Computed values

G0W0 and the Bethe-Salpeter equation, for the lowest exciton, which may be dark or indirect run on cotunnite-type SnCl₂ in Pnma, on the r2SCAN+rVV10 structure (remark: estimated for the indirect exciton, with the direct one at 4.49 eV) finished: computed optical bandgap (Eg^opt) = 4.27 eV; vs experiment: band gap 3.9 eV
PBE0 run on NaInO₂ in R3̄m finished: computed bandgap energy = 4.31 eV; vs experiment: band gap 3.9 eV (rhombohedral delafossite, powder, diffuse reflectance spectroscopy)
PBE0 run on rock salt CaSe in Fm3̄m finished: transverse optical phonon frequency at the Γ point = 177 1/cm; vs experiment: zone-centre TO phonon 168 cm⁻¹
vdW-DF2 run on CrF₂ in P2₁/c finished: heat of formation = -2.60 eV atom⁻¹; vs experiment: formation enthalpy -757 kJ/mol (298 K)
revPBE run on NaBH4 in P42/nmc finished: bulk modulus B = 15 GPa; vs experiment: bulk modulus 22.2 GPa (tetragonal)
r2SCAN, corrected for spin-orbit coupling run on Pb₄V₂O₄(Se₂O₅)(SeO₃)₄ in Fdd2 finished: heat of formation = -1.31 eV atom⁻¹
LAK run on Cs2W3O9(TeO3) in P63 finished: average volume per atom = 16.5 Å3/atom; vs experiment: volume 16.03 Å³/atom (296 K, diffraction)
HSE06, corrected for spin-orbit coupling run on pyrite-type MnTe₂ finished: computed bandgap energy = 0.76 eV
DFT (PBEsol) run on Heusler Pd2TiSn in Fm-3m finished: total magnetic moment per atom = 0.00 μB per atom
AM05 run on zinc-blende BP in F-43m finished: cell length a = 4.519 Å; vs experiment: a = 4.538 Å
MS2 run on tetragonal CsPb2Br5 in I4/mcm finished: computed bandgap energy = 3.28 eV; vs experiment: optical gap 3.26 eV (tetragonal, powder, UV-visible absorption spectroscopy)
r2SCAN with independent particles and HSE06's gap run on scheelite-type BaWO₄, on the r2SCAN structure finished: electronic contribution to the dielectric constant = 3.52
BEEF-vdW run on perovskite NdScO₃ finished: second-order elastic constant C33 = 267 GPa, second-order elastic constant C44 = 84.0 GPa, second-order elastic constant C66 = 98.2 GPa
r2SCAN0 run on RbSn2Br5 in I4/mcm, on the r2SCAN+rVV10 structure finished: computed direct gap Eg^dir = 4.15 eV; vs experiment: optical gap 3.2 eV (powder, optical spectroscopy)
hybrid DFT (HSE06) run on orthorhombic SnSe in Pnma, on the r2SCAN+rVV10 structure finished: computed direct gap Eg^dir = 1.30 eV; vs experiment: smallest direct gap 1.06 eV (orthorhombic layered, single crystal, 300 K, spectroscopic ellipsometry)
optB86b-vdW run on orthorhombic CaSnO₃ finished: heat of formation = -2.45 eV atom⁻¹
LAK run on SmRh2 in Fd-3m (remark: 4f moments left out) finished: total magnetic moment per atom = 0.00 μB per atom; vs experiment: saturation moment per atom 0.177 μB (cubic Laves)
SCAN run on Cs₂Cd₃Te₄ in Ibam finished: cell length a = 6.747 Å, lattice constant b = 13.235 Å, c = 15.649 Å; vs experiment: a = 6.667, b = 13.01, c = 15.39 Å (diffraction, on the paper's own axes)
HSEsol run on 2H-GaS finished: average volume per atom = 22.1 Å3/atom; vs experiment: volume 21.57 Å³/atom (diffraction)
RPBE run on CsTa3O6(SeO3)2 in P-3m1 finished: cell length a = 5.629 Å, c = 11.389 Å; vs experiment: a = 5.515, c = 10.571 Å (293 K, diffraction)
HSE06+D3 run on HgIn₂S₄ in Fd3̄m finished: average volume per atom = 22.4 Å3/atom; vs experiment: volume 22.57 Å³/atom (diffraction)
HSEsol run on FeOCl in Pmmn finished: second-order elastic constant C33 = 5.9 GPa, second-order elastic constant C44 = 2.2 GPa, second-order elastic constant C66 = 58.2 GPa
B3LYP run on AuBe5-type ZrNi₅ in F4̄3m finished: cell length a = 6.758 Å; vs experiment: a = 6.71 Å (powder X-ray diffraction)
DFT (PBEsol) run on pyrite-type SiP₂ in Pa3̄ finished: heat of formation = -0.21 eV atom⁻¹